DFT results

V8CN (space group P4/mmm), at 9 GPa | DFT (PBE) | electronic density of states near the Fermi level (within about 0.2 eV) 1.242 states/eV per atom
W2CoAl5 (space group P4/mmm), +1.5% uniaxial strain along [100] | DFT (PBE) | electronic density of states near the Fermi level (within about 0.2 eV) 0.415 states/eV per atom | degree of spin polarisation around EF -54.52 % | largest local spin magnetic moment μ_spin 1.309 μ_B
Hf5CN4 (space group R-3m) | DFT (PBE) | heat of formation -1.63 eV per atom
Ti2CoCu (space group P4/mmm) | PET-OMat-S (machine-learned potential) | lowest ω_opt(Γ) (< 0 if imaginary) -49.36 cm-1
ordered Si0.5Ge2.5N4 (space group I-4), (001) plane strained biaxially by +2% | r2SCAN meta-GGA (remark: doubtful) | harmonic average of the effective mass of holes over crystal directions 1.575 mₑ
NaAuO2 (sodium aurate) (space group C2/m) | DFT (PBEsol) | volume 13.4 Å3/atom
wurtzite gallium phosphide | DFT (PBE) | bulk elastic modulus 77 GPa [experimental value: GaP (zincblende, F-43m): bulk modulus 88 GPa]
KNO2 (potassium nitrite) (space group Imm2) | PBEsol+D3 | lowest ω_opt(Γ) (< 0 if imaginary) 99.46 cm-1
SnTiSSe3, freestanding sheet, uniaxially strained by +3% along a shortest lattice vector, transverse dimensions unchanged | r2SCAN meta-GGA | work function Φ 6.20 eV
AlV4Te8 (space group F-43m) | optB88-vdW | largest local spin magnetic moment μ_spin 1.550 μ_B
GaIn3Cu4O8 (space group P-3m1) | MACE-MPA-0 (machine-learned potential) | volume 13.6 Å3/atom
δ-hafnium nitride, (001) plane strained biaxially by +3% | DFT (PBE) | computed energy band gap 0.00 eV [experimental value: unstrained HfN (Fm-3m): band gap 0 eV (a metal, no gap)]
ZrSi2O6 (space group C222), (100) plane strained biaxially by -1.5% | DFT (PBEsol) | first-shell Si bond distance (max.) 1.621 Å | strain along the (100) plane normal 1.494 %
La2S2Te (space group I4/mmm), under an applied pressure of 2 GPa | PBE+D3 | volume 28.4 Å3/atom
Zn5CdO6 (space group Cm) | DFT (PBEsol) | cell parameter a 12.09 Å | lattice parameter b 3.282 Å | lattice parameter c 7.829 Å | density 5.921 g/cm³ | mean nearest-neighbour (NN) spacing 1.987 Å | β (conventional cell) 104.9 degrees
cubic potassium tantalate | DFT-LDA | static dielectric constant κ 126.7 [experimental value: static permittivity 243 (cubic)]